First-principles data

As measured, SrCuN (Pnma) has a volume of 17.92 Å³/atom (diffraction). We ran r²SCAN on SrCuN (strontium copper nitride) (space group #62) and found that its cell volume per atom is 17.8 A^3/atom.